| Compound | Space group | Case | Functional | Remark | Result | expt. |
|---|---|---|---|---|---|---|
| B1 lithium chloride | - | - | AM05 | - | C33 53.3 GPa; C44 24.4 GPa; C66 24.4 GPa | C44 24.95 GPa (single crystal, 295 K) |
| rhombohedral BiI3 | R-3 | on the r2SCAN+rVV10 structure | G0W0 from HSE06 | - | theoretical electronic band gap 3.7 eV | optical gap 1.67 eV (rhombohedral R-3, single crystal) |
| BaCoF4 (barium cobalt fluoride) | Cmc21 | - | r2SCAN+D4 | - | volume per atom 15 Å³ per atom | volume 15.02 Å³/atom (diffraction) |
| intermetallic ZrAu2 | I4/mmm | - | vdW-DF-cx | - | ΔHf -0.6 eV/atom | - |
| Re2P (rhenium phosphide) | Pnma | - | B3LYP | - | polycrystalline shear modulus G 183 GPa; orientation-averaged Young's modulus 454 GPa; ν (polycrystalline) 0.240; C11 638 GPa; C12 189 GPa; C13 182 GPa | - |
| wurtzite zinc sulphide | - | - | PBE0 | - | bulk modulus B0 76 GPa | bulk modulus 76 GPa (single crystal) |
| spinel ZnGa2O4 | Fd-3m | - | r²SCAN | of the electrons alone, at long wavelengths | refractive index 1.96; optical birefringence 0.000 | refractive index 1.936 (spinel, single crystal, at 800 nm, ellipsometry) |
| Heusler Co2MnGe | - | - | optB88-vdW | - | spin magnetic moment of Co 1.02 μ_B; spin magnetic moment of Mn 2.98 μ_B | ordered moment 0.93 μB (for Co, XMCD), ordered moment 3.61 μB (for Mn, spin moment, neutron scattering) |
| CoS2 | Pa-3 | - | vdW-DF3-opt2 | - | bulk modulus B0 121 GPa | bulk modulus 94 GPa (X-ray diffraction in a diamond anvil cell) |
| Mn2SiO4 (manganese(II) orthosilicate) | Pnma | - | GGA-PBE | - | bulk modulus B0 115 GPa | bulk modulus 129.8 GPa (single crystal, 295 K, Brillouin spectroscopy) |
| Ti4Ni2O (titanium nickel oxide) | Fd-3m | - | r²SCAN | - | cohesive energy E_coh 5.54 eV/atom | - |
| gamma-nickel(II) orthosilicate | - | - | r2SCANh | - | volume per atom 9 Å³ per atom | volume 9.30 Å³/atom (296 K, diffraction) |
| YbCl2 (ytterbium(II) chloride) | Pbca | - | HSEsol | - | volume per atom 25 Å³ per atom | volume 25.61 Å³/atom (diffraction) |
| Gd2CuO4 (gadolinium cuprate) | I4/mmm | - | r²SCAN | - | a 3.880 angstrom; c lattice constant 11.863 angstrom | a = 3.89, c = 11.85 Å (tetragonal) |
| K2AgVS4 | Fddd | - | r2SCAN+D4 | - | theoretical electronic band gap 1.5 eV | - |
| Sr2(VO)3(SeO3)5 | Pnma | - | r2SCAN+rVV10 | - | cohesive energy E_coh 4.86 eV/atom | - |
| mixed-valence perovskite CsAuBr3 | - | r2SCAN+rVV10 optimized structure | PBE0 | - | theoretical electronic band gap 1.3 eV | band gap 1.6 eV |
| double perovskite lanthanum magnesium titanate | - | - | r2SCAN+D4 | - | theoretical direct band gap 3.70 eV | - |
| rock-salt CaSe | Fm-3m | - | revPBE | - | ΔHf -2.0 eV/atom | formation enthalpy -368.4 kJ/mol |
| KPb2Cl5 (potassium lead chloride) | P21/c | - | HSE06, corrected for spin-orbit coupling | it relaxed far from the starting structure | ΔHf -1.4 eV/atom | - |
| monoclinic zinc diarsenide | - | geometry: r2SCAN | DD-r2SCANH with spin-orbit coupling | - | theoretical direct band gap 0.88 eV | band gap 0.9 eV (298 K) |
| CaZn2P2 (calcium zinc phosphide) | P-3m1 | - | LAK | - | ΔHf -0.9 eV/atom | - |
| NaFeO2 | Pna21 | - | GGA-PBE | - | spin magnetic moment of Fe 3.23 μ_B | ordered moment 4.2 μB (β, for Fe, 290 K) |
| stibnite antimony sulfide | - | - | r2SCAN+D4 | - | bulk modulus B0 27 GPa | bulk modulus 27.2 GPa (300 K, synchrotron powder XRD) |